BiInS₃ in #160 by HISS+SOC → calculated minimum vertical band gap 1.523 eV, hole conductivity effective mass (directional harmonic mean) 0.703 m₀; vs experiment: BiInS3 (Pnma): band gap = 1.3 eV (film, 500 nm, optical absorption)
PbSn2Se3 in Immm, +2.25% biaxial strain in the (001) plane by PBEsol+SOC (remark: doubtful: the gap is so narrow that the bands may be crossed or inverted) → calculated minimum vertical band gap 0.229 eV
PbHfO₃ in #99 by optB86b-vdW → hole conductivity effective mass (directional harmonic mean) 0.577 m₀
Cs2MoF5 in P4/mmm by DFT-PBEsol → heat of formation -2.6 eV/atom
Sn7Si2C3 in P3m1, at 2 GPa by DFT (r2SCAN) → DOS within ~0.4 eV of EF 0.352 states/eV per atom
Li₂Si₃O₇ in #57, uniaxial strain ∥ [100]: +0.8% by DFT-PBEsol → volume 12 A^3/atom; vs experiment: unstrained Li2Si3O7 (Pbcm): volume = 11.95 Å³/atom (298 K, diffraction)
C₃H₆N₈ in #2, (001)-plane biaxial strain: -1% by r2SCAN+D4 → strain energy 0.227 meV per atom, avg. in-plane stress (+ = tension) -0.455 GPa
CdZnGeSe₄ in #82, (001)-plane biaxial strain: -1.5% by DFT (r2SCAN) → calculated energy band gap 1.3 eV